Computed values

A Cl dopant on a P site in SrScP [P4/nmm] (site fraction 1/8) was studied in r²SCAN+rVV10, where its D(E) averaged from about 0.4 eV below to about 0.4 eV above EF equals 0.758 states/eV per atom.
Mg5Se4Te [I-4m2] was studied in PET-MAD-S 1.6 (machine-learned potential), where its c44 equals 24.64 GPa, its ν_VRH equals 0.332, its vL (polycrystal) equals 4.471 km s⁻¹, its transverse sound velocity vt of the polycrystalline aggregate equals 2.243 km s⁻¹ and its Debye temperature ΘD from the average sound velocity equals 247.4 K.
Within SCAN+rVV10, the (110) facet of barium polonide (BaPo) [Fm-3m] (slab thickness = 5.0 Å) is found to have an electron affinity of 2.1 eV.
Within DFT (LDA), Y4N2STeSe [Cm] is found to have a CBM effective mass of 0.58 m_e.
Within WC, ScPtCu [I4mm] is found to have a D(E) averaged from about 0.2 eV below to about 0.2 eV above EF of 0.530 states/eV per atom and an average Fermi velocity of 4.344 10⁵ m/s.
LiSn3BiTe5 [R3m] was studied in DFT-PBEsol, where its G_Hill equals 21.23 GPa, its Hill Young's modulus EH equals 53.72 GPa, its c11 equals 70.77 GPa, its c12 equals 22.48 GPa and its c13 equals 26.49 GPa.
Within hybrid DFT (HSE06), cubic diamond (carbon) is found to have a computed E_gap of 5.3 eV. In the lab, it shows a band gap of 5.5 eV (diamond, 300 K).
The (001) facet of AgInBi [Immm] (slab thickness = 5.9 Å) was studied in DFT (LDA), where its D(E) averaged from about 0.2 eV below to about 0.2 eV above EF equals 0.823 states/eV per atom.
A neutral Mg vacancy (site 1 of 2) in Mg2Cu [Fddd] (36-atom cell, Cu-rich) was studied in BLYP (remark: doubtful: it includes the strain energy of another functional's geometry), where its defect formation energy equals 0.8 eV.
Within r²SCAN+SOC, a neutral Rh vacancy in LaZnRhGe2 [I-4m2] (25 atoms/cell) is found to have a D(E) averaged from about 0.4 eV below to about 0.4 eV above EF of 0.403 states/eV per atom.
Within SG4, the (10-10) facet of Pd6AlSn2 [P-62m] (slab thickness = 12.1 Å) is found to have a D(E) averaged from about 0.2 eV below to about 0.2 eV above EF of 0.361 states/eV per atom.
Within DFT (r2SCAN), W substituting for Ta in TaIrSi [Pnma] (1 in 8) is found to have a cell parameter a of 6.389 Å, a b-axis lattice constant of 3.773 Å, a cell length c of 7.265 Å, an average nearest-neighbor distance at the 15-coordinate dopant site of 2.935 Å and a volume change per atom of -0.521 %.
The (100) surface of Zr4IrGa [I422] (6.6 Å film) was studied in hybrid DFT (HSE06), where its vacuum work function equals 3.4 eV.
Within r²SCAN+SOC, an Al dopant on an In site in Ba5InSi2 [Fmmm] (site fraction 1/4) is found to have a D(E) averaged from about 0.4 eV below to about 0.4 eV above EF of 0.818 states/eV per atom.
Within hybrid DFT (HSE06), a sheet of SnSe [P21/m] (4 layers) (remark: doubtful: the cells may differ in a second way, such as a distortion that only some of them made, so their differences needn't come from the stated change) is found to have an electron affinity of 3.5 eV. Measurements on SnSe (orthorhombic (GeS-type, Pnma)) find an electron affinity of 4.03 eV ((100) face, photoemission plus optical absorption).
Within optPBE-vdW, HfNb2MoC4 [C2/m] is found to have a computed E_gap of 0.0 eV.
Within DFT (r2SCAN), the (010) facet of Sc7Co2S2 [Imm2] (slab thickness = 20.3 Å) is found to have an E_surf of 2.0 J m⁻².
Within BEEF-vdW, Ga4Al3N7 [Imm2] is found to have a computed E_gap of 2.7 eV.
Within DFT (r2SCAN), HfTiW2As4 [Cm] is found to have a volumetric mass density of 10.67 g/cm^3, an average nearest-neighbor distance ⟨dNN⟩ of 2.543 Å, a cell parameter a of 12.44 Å, a b-axis lattice constant of 6.919 Å, a cell length c of 8.969 Å and a β angle of the conventional unit cell of 133.9 °.
Within DFT-PBEsol, a W dopant on a Mo site in Mo2RhCo [P4/mmm] (site fraction 1/16) is found to have an energy of substitution of 0.0 eV.
Within DFT (r2SCAN), a neutral interstitial H atom in Al4N3P [Cmc21] (48 atoms/cell) is found to have a net spin magnetisation per cell of 1 μ_B and a max. atomic spin moment ms of 0.230 μ_B.
A two-dimensional structure of MnTe2S6 [C2/m] (2 monolayers) was studied in r²SCAN+rVV10, where its max. atomic spin moment ms equals 3.045 μ_B.
Within DFT-PBEsol, Ge9C [Imm2] is found to have an average volume per atom of 20 Å^3/atom.
A Nb dopant on a Zr site in Zr3O [R-3c] (site fraction 1/24) was studied in rev-vdW-DF2 (remark: doubtful: it includes the strain energy of another functional's geometry), where its energy of substitution equals 0.9 eV.
Within hybrid DFT (HSE06), Nb5VMo6Si4 [C2] is found to have an average volume per atom of 15 Å^3/atom.
The (100) facet of BaAu2P4 [Fddd] (slab thickness = 6.5 Å) was studied in rev-vdW-DF2, where its vacuum work function equals 4.5 eV.
Within vdW-DF-C09, a neutral S vacancy (site 1 of 3) in PbSn2S3 [P-1] (36 atoms/cell) is found to have a computed widest DOS gap near the Fermi level EF of 0.863 eV and a computed highest occupied to lowest unoccupied eigenvalue gap of 0.863 eV.
CaMg2CdTe3Se [Immm] was studied in hybrid DFT (HSE06), where its computed E_gap equals 1.0 eV.
The (110) facet of TaFe [Pm-3m] (slab thickness = 8.6 Å) was studied in HISS, where its D(E) averaged from about 0.2 eV below to about 0.2 eV above EF equals 0.480 states/eV per atom, its degree of spin polarisation around EF equals 18.23 % and its max. atomic spin moment ms equals 2.411 μ_B.
The (110) facet of Nb8W [I4/mmm] (slab thickness = 20.8 Å) was studied in DFT-PBEsol, where its D(E) averaged from about 0.2 eV below to about 0.2 eV above EF equals 1.260 states/eV per atom.
Within r²SCAN+D3(BJ)-ATM, the (10-11) surface of CaIr2O6 [P-31m] (6.6 Å film) (remark: doubtful: the cells may be in different spin or electronic states, so their differences needn't come from the stated change) is found to have a valence band maximum below the vacuum level of 5.5 eV.
A Zr dopant on a Ta site (site 1 of 2) in Ta3Nb4 [I4/mmm] (site fraction 1/15) was studied in DFT (r2SCAN), where its D(E) averaged from about 0.4 eV below to about 0.4 eV above EF equals 1.359 states/eV per atom.